Computed values

We ran DFT-r2SCAN on InGa2AlP4 (R3m) and found that its formation energy is -0.51 eV per atom.
When AlVO₄ (I4̄m2) (+1% biaxial strain in (100), no Poisson relaxation) is calculated with PW91, the calculated band gap is 0.54 eV.
Experimentally, CrN (orthorhombic, Pnma) at ambient pressure has an ordered moment of 2.4 μB (for Cr). We ran DFT-HSE06 on CrN (I4/mmm) (at 5 GPa) and found that its largest spin moment on one atom is 2.660 μB.
We ran PET-MAD-S 1.6 (machine-learned potential) on Hg4SSeTe2 (Cm) and found that its bulk modulus is 43 GPa.
In experiments on NbN (phase not stated), the formation enthalpy is -235.1 kJ/mol (298 K). We ran PET-OMat-S (machine-learned potential) on delta′-NbN (P63/mmc before relaxation) and found that its formation energy is -1.07 eV per atom.
When CuIn4 (I4/mmm) is calculated with DFT-PBE, the formation energy is 0.06 eV per atom.
When CsAuO (I4/mmm) is measured, the volume is 26.54 Å³/atom (diffraction). When CsAuO (Cmcm) is calculated with PBE+D3, the volume is 31.5 Å³ per atom.
When MgZnSn₂O₆ (R3) is calculated with MACE-MPA-0 (machine-learned potential), the shear modulus (Hill average) is 57.77 GPa, the Young's modulus (Hill average) is 153.2 GPa, the elastic constant C11 is 269.3 GPa, the elastic constant C12 is 125.2 GPa, the elastic constant C13 is 84.21 GPa and the elastic constant C33 is 215.9 GPa.
When WVS4 (Cmmm) is calculated with DFT-PBE (remark: doubtful), the largest spin moment on one atom is 0.393 μB.
When hexagonal Gd₂O₃ (P3̄m1) is calculated with SevenNet-0 (machine-learned potential), the lowest optical phonon at the zone centre (negative if imaginary) is 93.85 cm⁻¹.
When Co₃Pt₂Pd (P4/mmm) is calculated with SevenNet-l3i5 (machine-learned potential), the elastic constant C44 is 98.65 GPa.
We ran DFT-r2SCAN on L12 Fe₃Ga (Pm3̄m) (ferromagnetic order) and found that its net magnetic moment is 1.83 μB per atom.